Calculated properties

rhombohedral ordered Sc0.5Al0.5N (space group No. 166), compare: mixture by RPBE against the same mixture -> energy above the competing-phase mixture (RPBE) 182 meV/atom
triclinic Ba8Mn13Pd3O40 (space group No. 2) by r2SCAN+U (remark: the magnetic order is undecided) -> maximum magnetic moment on an individual atom 2.69 μB, magnetization 0.21 T, energy change from FM to the most stable non-FM ordering -52 meV per magnetic atom
trigonal Li2SiO3 (space group No. 144) by r2SCAN -> average volume per atom 10 Å³ per atom; vs measured: Li2SiO3 (Cmc21): volume 9.84 Å³/atom (diffraction)
Na2PtC2 (space group P-3m1) by PBE -> net magnetization 0.0 μ_B/atom
hexagonal ordered Mg0.75Zn0.25S (space group No. 186) by r2SCANh -> average volume per atom 22 Å³ per atom
trigonal BiAs2Te3I3 (space group No. 157) by a fit to the RPA's screening (on r2SCAN's bands) -> inverse screening length 1.15 Å⁻¹
orthorhombic SrNi3Pd2Si3 (space group No. 63), no spin by r2SCAN -> average volume per atom 15 Å³ per atom
KCaBr3 (space group Cmcm) by HSE06 -> calculated lowest direct bandgap 5.79 eV
CsMnBr3 (space group P63/mmc) by r2SCAN+rVV10 -> heat of formation -1.6 eV atom⁻¹
tetragonal LaIrBeH (space group No. 129) by r2SCAN -> net magnetization 0.0 μ_B/atom
rhombohedral La2Hf4O11 (space group No. 167) by r2SCANh -> net magnetization 0.0 μ_B/atom
monoclinic ZnInSnN3 (space group No. 8) by r2SCANh -> average volume per atom 14 Å³ per atom
monoclinic RbScCr4Te8 (space group No. 12) by r2SCAN -> average volume per atom 29 Å³ per atom
cubic BeCrF3 (space group No. 221) by r2SCAN -> maximum magnetic moment on an individual atom 4.26 μB, magnetization 0.00 T, magnitude of the spin polarization at the Fermi level 0.0 %, energy change from FM to the most stable non-FM ordering -18 meV per magnetic atom
tetragonal Rb2FeCl4 (space group No. 139) by r2SCAN+U -> calculated density 3.02 g/cc, energy above the lowest-energy combination of other phases -11 meV/atom
rhombohedral Li6Cd3As4 (space group No. 160) by r2SCAN -> average volume per atom 19 Å³ per atom
Fe2Co4AlSi (space group P4/mmm), transition: Curie by PBE force theorem, mean field -> MFA Curie temperature from force-theorem J_ij 1529 K
cubic GeTe by r2SCAN+D4 -> calculated density 6.32 g/cc; vs measured: density 6.14 g/cm³ (halite)
hexagonal Pd3Pt3In2Ge (space group No. 189) by r2SCAN -> modulus of rigidity (G) 29 GPa, Young's modulus E 81 GPa
monoclinic ordered PbBr1.25Cl0.75 (space group No. 6) by G0W0 with spin-orbit coupling -> calculated band gap E_g 4.3 eV
cubic LiPt3O4 (space group No. 223) by r2SCAN -> calculated density 11.96 g/cc, cohesive energy per atom 4.65 eV atom⁻¹, density of states at the Fermi energy 0.12 per eV per atom
δ-P3N5 by r2SCAN -> modulus of rigidity (G) 272 GPa, Young's modulus E 635 GPa
triclinic Cs2Pb3F14 (space group No. 2) by the learned potential PET-MAD, at its own relaxed structure and not DFT's -> equilibrium volume predicted by a machine-learned interatomic potential 19.12 Å³ per atom, formation energy from a machine learning potential at its own optimized geometries -2.352 eV atom⁻¹, ΔE_MLIP vs. competing phases (all phases MLIP-relaxed) -5 meV/atom
Li2MoO4 (space group I-42d) by PBE -> calculated lowest direct bandgap 4.14 eV
orthorhombic Na2CuP (space group No. 63) by r2SCAN -> calculated density 3.01 g/cc, energy above the lowest-energy combination of other phases -37 meV/atom, cohesive energy per atom 2.83 eV atom⁻¹
rhombohedral Rb2HfZr3O9 (space group No. 160), compare: mixture by PBEsol against the same mixture -> PBEsol decomposition energy ΔE_decomp (compound minus competing-phase mixture) 40 meV/atom
tetragonal LuAuO (space group No. 129) by optB86b-vdW -> net magnetization 0.0 μ_B/atom
rhombohedral Li2GeAs (space group No. 166) by r2SCAN -> average volume per atom 19 Å³ per atom
orthorhombic Ag2TeO4 (space group No. 65) by r2SCAN -> heat of formation -0.6 eV atom⁻¹
Li4OI2 (space group P-6) by PBE -> calculated density 3.26 g/cc, energy above the lowest-energy combination of other phases 104 meV/atom, cohesive energy per atom 3.13 eV atom⁻¹
Ag2Se (space group Cmcm) by r2SCAN+D4 -> heat of formation -0.1 eV atom⁻¹; vs measured: Ag2Se (P212121): formation enthalpy -37.67 kJ/mol, or -0.1301 eV/atom
CsKHg2F6 (space group P63/mmc) by r2SCAN -> heat of formation -2.1 eV atom⁻¹